Computed values

formula; symmetry; theory; net moment [μB per atom]; measured
silver chromium diselenide (AgCrSe2); R3m; PBE+U; 0.75; saturation moment per atom = 0.7 μB (hexagonal delafossite-type, polar R3m, single crystal, in a saturating field, pulsed-field magnetization)